DFT results

formula & space group & functional & formation enthalpy [eV/atom] & experiment \\
\hline
tetragonal ReBe$_{16}$Sn$_7$Ge$_8$As$_{32}$ & P$\bar{4}$, No. 81 & DFT-r2SCAN & -0.2 & - \\
monoclinic SiSe$_2$ & P2$_1$/c, No. 14 & r2SCAN+rVV10 & -0.5 & SiSe2 (Ibam): formation enthalpy -180 kJ/mol (298 K, thermochemical tables) \\